crystal	space group	functional	result	measured
boron monoarsenide	R3m, No. 160	HSE06+D3	calculated E_g^dir 3.54 eV; calculated E_g (with SOC) 1.79 eV; volumetric mass density 5.41 g/cm3; formation energy ΔE_cp relative to the most competing phases -15 meV per atom	BAs (F-43m): density 5.22 g/cm³; BAs (cubic (zinc blende), F-43m): band gap 1.82 eV (single crystal, 300 K, UV-visible absorption); BAs (zinc blende, F-43m): smallest direct gap 4.12 eV (300 K, spectroscopic ellipsometry)
(210)-oriented ordered Hf2IrPdSnSb0.5As0.5 surface	Pm, No. 6	DFT-r2SCAN	specific surface energy 1.3 J/m2	-